Simulation summary

Al11O15N (space group P1) by r²SCAN+rVV10 → crystal density 3.71 g/cm3, energy above the convex hull of competing phases 60 meV atom⁻¹, cohesive energy 6.47 eV per atom
Ba2ZnGeSi2 (space group Fmmm) by r2SCAN → enthalpy of formation -0.53 eV per atom
magnesium rhodium antimonide (MgRhSb) (space group No. 216) by r2SCAN → weight loss as magnesium in the first decomposition step 4.9 %
Y-Mn-Sn compound YMnSn2 (space group No. 55) by r2SCAN → enthalpy of formation -0.50 eV per atom
calcium lanthanum tin nitride (CaLa2SnN) (space group No. 123) by the RPA on the bulk modulus (on r²SCAN's orbitals) → random phase approximation (RPA) bulk modulus B 73.1 GPa
Nd-Fe-Co compound Nd2Fe15Co2 (space group No. 166) by r2SCAN (remark: 4f moments left out) → net spin moment 2.21 μ_B/atom
antiperovskite Co3CuN(210) by r2SCAN → surface energy γ 1.98 J m-2
VCoSb (space group F-43m), (100) surface by r2SCAN → surface energy γ 1.44 J m-2
sodium thallium fluoride (NaTl3F6) (space group No. 225) by AFQMC on cohesion (against r²SCAN) → change in cohesive energy on going from DFT to auxiliary-field QMC 0.01 eV per atom
Li5AsSe4Cl2 (space group Amm2) by r²SCAN+rVV10 → cell volume per atom 20.7 A^3/atom
praseodymium yttrium oxide (PrYO3) (space group No. 62) by r²SCAN+U (remark: 4f moments left out) → net spin moment 0.00 μ_B/atom
antifluorite potassium hexachlorostannate(IV) by HSE06 → calculated VBM–CBM gap 3.72 eV
MgSiAsP (space group I212121), (110) surface by r²SCAN+rVV10 → surface energy γ 0.94 J m-2
Li2C6H4O8S2·4H2O (space group No. 2) by r²SCAN+rVV10 → G 14 GPa, tensile modulus 37 GPa
potassium zinc phosphide (KZn4P3) (space group No. 166) by LAK → cell volume per atom 20.6 A^3/atom [experimental value: volume = 20.19 Å³/atom (200 K, diffraction)]
SRO (space group No. 62) by r2SCAN → crystal density 6.48 g/cm3, energy above the convex hull of competing phases -19 meV atom⁻¹, cohesive energy 5.37 eV per atom, D(E_F) 0.24 per eV per atom [experimental value: density = 6.484 g/cm³ (orthorhombic)]
LiSbS (space group No. 129) by r²SCAN+rVV10 → O2 mass uptake (step 1) 6.6 %
Ga2Si2O7 (space group P21/c) by G0W0 with the Bethe-Salpeter equation (from r²SCAN) (remark: estimated for the indirect exciton, with the direct one at 6.64 eV) → calculated optical band gap (G0W0-BSE) 6.54 eV
palladium sulfide (Pd2S3) (space group No. 59) by HSE06 → calculated direct gap E_g^dir 1.19 eV, calculated fundamental gap including spin–orbit effects 1.06 eV
Sc-Co-Ni compound Sc4CoNi2 (space group No. 166) by r2SCAN (remark: not an altermagnet) → degree of spin polarisation of a current flowing in the best direction 0.00 %, max. AM spin splitting 0.00 eV, mean altermagnetic spin-splitting energy ⟨ΔE⟩ 0.000 eV
La3Al5O12 garnet by G0W0 from r²SCAN → calculated minimum direct gap minus fundamental gap from G0W0, excluding exciton binding 0.00 eV
SmCoAsO (space group No. 129) by HSE06 (remark: 4f levels left out) → calculated VBM–CBM gap 0.00 eV
Na-Tl-Bi compound Na2TlBi (space group No. 225) by a learned potential, harmonic, on a structure that the potential relaxed and DFT didn't → lowest Γ-point optical phonon frequency from a machine-learned potential (negative if imaginary) 26 cm^-1, maximum phonon frequency at Γ from a machine-learned interatomic potential (no NAC) 160 cm^-1, phonon ω_min over cell-doubling q (ML potential, < 0 if imaginary) -28 cm^-1, largest imaginary phonon frequency from a machine-learning potential (given as negative, 0 if none) -28 cm^-1, maximum phonon frequency (machine-learning potential) 171 cm^-1
Hf3WN4 (space group Pm-3m) by r2SCAN → bulk modulus B_0 294 GPa